DFT results

r2SCAN+U predicts that CoMn(SeO3)2 (space group P21/c) has a calculated least direct gap of 2.80 eV.
r2SCAN predicts that Cs1 P2 Sb1 Zn4 (space group P4/mmm) has a density of 5.11 g/cm³, an energy above competing phases of 26 meV/atom, a cohesive energy of 2.32 eV/atom and a states at Fermi level of 0.10 per eV per atom.
r2SCAN predicts that EuOF (space group R-3m) has an energy of formation of -3.63 eV/atom.
r2SCAN predicts that Ca1 F11 Rb1 Zr2 (space group Cm) has an energy of formation of -3.96 eV/atom.
HSE06 predicts that Ba1 Mg1 O8 S2 (space group P-3m1) has a calculated least direct gap of 7.63 eV.
rev-vdW-DF2 gives Cl4 O3 S2 (space group P1) a volume of 22.0 Å³/atom.
Experiment gives VO (Fm-3m) a volume of 8.57 Å³/atom (diffraction) and a formation enthalpy of -426.8 kJ/mol (298 K). PBE gives vanadium monoxide (VO) (space group Pmmn) (compare: mixture) a volume in PBE of 9.54 Å³ per atom, a formation energy in PBE of -1.663 eV per atom and a largest moment on an atom in PBE of 1.72 μB.
Experimentally, Np3As4 (I-43d) has a saturation moment per atom of 0.57 μB (magnetization). PBE gives Th3P4-type Np3As4 (space group I-43d) a net moment of 1.31 μB/atom.